Simulation summary

Measurements on HfO2 (P21/c) find a smallest direct gap of 5.61 eV (monoclinic, powder, 300 K, diffuse reflectance). With WC, we obtain for monoclinic HfO2 (No. 14) a calculated direct band gap of 4.012 eV. As measured, ZnSe (zincblende, F-43m) has a band gap of 2.7 eV (298 K). Calculations on ZnSe (P6422) with PBE yield a calculated direct band gap of 0.497 eV. Calculations on a two-dimensional structure of Mo1 Te2 with PBE yield a calculated direct band gap of 1.016 eV. With GLLB-SC, we obtain for Nb1 O5 Ta1 (No. 6) (-1.5% uniaxial strain along [100]) a calculated direct band gap of 4.410 eV. In experiments on unstrained Cl2 Mg1 (R-3m), the band gap is 9.2 eV. With PBEsol, we obtain for Cl2 Mg1 (No. 136) (-1% biaxial strain in the (001) plane) a calculated direct band gap of 4.391 eV. With SCAN, we obtain for ordered Sn0.5Ge0.5O (No. 129) (-1.5% biaxial strain in the (001) plane) a calculated direct band gap of 2.225 eV. Calculations on Hf2 K1 La1 O6 (No. 38) with HSE06 yield a calculated direct band gap of 5.397 eV. With HSE06@PBE, we obtain for a two-dimensional structure of Se2 W1 (+1% biaxial strain in its plane) a calculated direct band gap of 1.913 eV. With GW (G₀W₀@PBEsol), we obtain for C2 Si1 Ti1 (No. 156) a calculated direct band gap of 1.772 eV. Calculations on As1 Bi1 Rb6 (No. 123) (at 6 GPa) with HSE06+D3(BJ) yield a calculated direct band gap of 1.617 eV. With PBE0@PBE, we obtain for zinc-blende HfC (F-43m) (+1.2% uniaxial strain along [111]) (remark: doubtful: the step to a band edge, which was taken from another method's bands, may not hold here) a calculated direct band gap of 1.500 eV. Measurements on Mg2 O4 Si1 (forsterite, Pnma) find an optical gap of 7.5 eV (single crystal, onset of absorption, possibly excitonic, band gap may be higher, optical transmission). Calculations on Mg2 O4 Si1 (No. 122) with PBE yield a calculated direct band gap of 4.250 eV. With PBE, we obtain for a two-dimensional structure of Bi1 I6 Sb1 (+1% uniaxial strain along a shortest lattice vector) a calculated direct band gap of 2.442 eV. With PBEsol, we obtain for ordered PbSe0.25Te0.75 (No. 166) (-1.5% uniaxial strain along [11-20]) a calculated direct band gap of 0.641 eV. With GW (G₀W₀@PBE), we obtain for SiGe (P3m1) (+2.25% shear strain between [1-100] and [0001]) a calculated direct band gap of 1.107 eV. With HSE06, we obtain for Ba2ZrTiO6 (P4mm) a calculated direct band gap of 3.455 eV. Calculations on SrIn2SbP (P63mc) (+0.5% uniaxial strain along [0001]) with PBE yield a calculated direct band gap of 0.317 eV. With LDA, we obtain for ordered InP0.5As0.5 (No. 122) (remark: doubtful: the gap is so narrow that the bands may be crossed or inverted) a calculated direct band gap of 0.035 eV. With HSE06@PBE, we obtain for Ge2 In1 Te5 Y1 (No. 156) a calculated direct band gap of 1.140 eV. Experiment gives Al1 Ga2 N3 (alloy, P63mc) a band gap of 4.09 eV (film, photoluminescence peak). With HSE06@PBE, we obtain for Al1 Ga2 N3 (No. 156) a calculated direct band gap of 3.435 eV. With GW (G₀W₀@PBEsol), we obtain for Ge1 O6 Si2 (No. 5) (+2% uniaxial strain along [001]) a calculated direct band gap of 7.853 eV. Calculations on I6 Pb1 Rb2 Sn1 (No. 123) (on the lattice of Cs2PbSnI6) with HSE06@PBE yield a calculated direct band gap of 1.332 eV. With PBE0, we obtain for InAlSb2 (F-43m) a calculated direct band gap of 1.981 eV. Experimentally, O3 Pb1 Sn1 (Fd-3m) has a band gap of 2.8 eV (powder, UV-vis diffuse reflectance). Calculations on O3 Pb1 Sn1 (No. 99) with GW (G₀W₀@PBE) yield a calculated direct band gap of 2.824 eV.